DFT results

PBEsol run on Sn3HgS2Te2 (space group Cm, no. 8) finished: volume per atom = 30 Å^3/atom
PET-MAD-S 1.6 (machine-learned potential) run on SnGaAlMgAs4 (space group I-4, no. 82) finished: ΔE_f = -0.4 eV atom⁻¹
PBEsol run on Pt3Nb (space group I4/mmm, no. 139) finished: orientationally averaged ρλ figure of merit = 11.91 10⁻¹⁶ Ω m², (ρλ)_ab = 12.08 10⁻¹⁶ Ω m², ρ × λ parallel to the c axis = 11.59 10⁻¹⁶ Ω m², Poisson's ratio ν_H in the Hill approximation = 0.312, longitudinal sound speed in the polycrystalline material = 4.940 km/s, polycrystalline shear wave velocity = 2.584 km/s
SevenNet-0 (machine-learned potential) run on TiNbMn4 (space group F-43m) finished: incompressibility = 199 GPa
optPBE-vdW run on Hf2ZrS4Se2 (space group P3m1) finished: calculated band gap = 0.6 eV
vdW-DF3-opt2 run on Al5RhY (space group P4/mmm, no. 123) finished: density of states within about 0.2 eV of the Fermi energy = 0.263 states/eV per atom
AM05 run on Al5Re (space group Amm2, no. 38) finished: density of states within about 0.4 eV of the Fermi energy = 0.218 states/eV per atom
r²SCAN run on zinc-blende magnesium selenide (space group F-43m, no. 216), +2.4% equibiaxial strain in (111), other strain components zero finished: calculated band gap = 3.0 eV; vs experimental value: unstrained MgSe (zinc blende, F-43m): band gap 4.05 eV (300 K)
r²SCAN run on AuCu (space group P-3m1, no. 164) finished: mass per unit volume = 14.49 g/cm3, average nearest-neighbour interatomic distance = 2.603 Å, cell parameter a = 2.784 Å, c-axis length = 8.896 Å, average of the 12 shortest interatomic distances from the Cu site = 2.694 Å; vs experimental value: AuCu (tetra-auricupride, P4/mmm): density 15.03 g/cm³
PBEsol run on Bi2SnCd (space group I-42d, no. 122) finished: C33 = 47.25 GPa, C44 = 16.48 GPa, Poisson's ratio ν_H in the Hill approximation = 0.352, longitudinal sound speed in the polycrystalline material = 2.713 km/s, polycrystalline shear wave velocity = 1.298 km/s, Debye temperature derived from elastic moduli = 129.8 K
r²SCAN run on hafnium disilicide (space group P6222, no. 180) finished: volume per atom = 16 Å^3/atom; vs experimental value: HfSi2 (Cmcm): volume 16.23 Å³/atom (diffraction)
r²SCAN run on Al3PtY2 (space group R-3m, no. 166) finished: ρ × λ parallel to the c axis = 13.17 10⁻¹⁶ Ω m²
r²SCAN run on VMoP2 (space group Pmc21), 2 + 2 superlattice finished: calculated band gap = 0.0 eV
r²SCAN run on half-Heusler BiMgCu, 3 GPa finished: cell parameter a = 6.271 Å, mass per unit volume = 7.995 g/cm3, average nearest-neighbour interatomic distance = 2.715 Å; vs experimental value: BiMgCu (F-43m) at ambient pressure: a = 6.26 Å
LDA run on Ga2AsP (space group Cmmm, no. 65) finished: volume per atom = 22 Å^3/atom
OFR2 run on Pt5ScP (space group P4/mmm, no. 123) finished: density of states within about 0.2 eV of the Fermi energy = 0.206 states/eV per atom
r²SCAN run on CuSr (space group R-3m, no. 166), -2% uniaxial strain parallel to [0001] finished: avg. transverse strain ε_T = 0.289 %
r²SCAN run on Al3Ir3TiHf2Mg3 (space group Imm2, no. 44) finished: d_max from Al to its first coordination shell = 3.213 Å
PET-OMat-S (machine-learned potential) run on CoIrGeSi (space group Pmn21, no. 31) (remark: doubtful: it relaxed to a cell whose proportions differ from the given one's by over 8%) finished: volume per atom = 14 Å^3/atom
MS-PBEl run on rutile vanadium dioxide (space group P42/mnm, no. 136), 2.5 GPa finished: total magnetic moment per atom = 0.3 μ_B/atom
optB88-vdW run on WP (space group P63/mmc), started as wurtzite finished: ΔE_f = 0.3 eV atom⁻¹
MACE-MPA-0 (machine-learned potential) run on Al3Ti4 (space group P6/mmm, no. 191), [1-100]–[0001] shear strain: +3% finished: strain energy per atom = 2.423 meV atom⁻¹, shear stress σ_s = 1.554 GPa
r²SCAN run on SnIn2MgAs4 (space group I-42m, no. 121) finished: volume per atom = 28 Å^3/atom
r²SCAN run on LaBa2O3F (space group P4/nmm, no. 129) finished: volume per atom = 21 Å^3/atom
r2SCAN+SOC run on AlB2-type manganese diboride (space group P6/mmm, no. 191) finished: density of states within about 0.4 eV of the Fermi energy = 0.143 states/eV per atom, maximum spin magnetic moment on a single atom = 3.037 Bohr magnetons, maximum magnitude of the site-projected orbital moment = 0.005 Bohr magnetons; vs experimental value: ordered moment 2.6 μB (for Mn, by neutron diffraction)
r²SCAN run on Pb2Sb2O4BrCl (space group Amm2, no. 38), -1.6% uniaxial strain parallel to [001] finished: static dielectric constant ε_0 = 27
PBEsol run on Ta2Ti2C3 (space group C2/m, no. 12) (remark: without LO-TO splitting) finished: top zone-centre optical mode = 717 cm-1
r²SCAN run on beta-Si3N4 (space group P63/m), -1% uniaxial strain along [0001] finished: avg. transverse strain ε_T = 0.178 %
PBEsol run on Be2HgCd2Se5 (space group R3m, no. 160), at the lattice parameters of Cd2HgBe2S5 finished: calculated direct gap E_g,dir = 0.674 eV
LDA+U run on SnCdSeO6 (space group P312, no. 149) finished: static dielectric constant ε_0 = 12
r²SCAN run on rock-salt zirconium nitride, -1.6% (111) biaxial strain finished: cell parameter a = 4.560 Å, mass per unit volume = 7.377 g/cm3, average nearest-neighbour interatomic distance = 2.280 Å, minimum first-shell distance around Zr = 2.280 Å, d_max from Zr to its first coordination shell = 2.280 Å, strain perpendicular to the (111) plane = 1.437 %; vs experimental value: unstrained ZrN (NaCl type (B1), Fm-3m): a = 4.62 Å; unstrained ZrN (cubic, Fm-3m): density 7.32 g/cm³ (293 K)
r²SCAN run on HfTa2VC3 (space group R3m) finished: mass per unit volume = 12.29 g/cm3, average nearest-neighbour interatomic distance = 2.170 Å, cell parameter a = 3.129 Å, c-axis length = 30.00 Å, average of the 3 shortest interatomic distances from the Hf site = 2.206 Å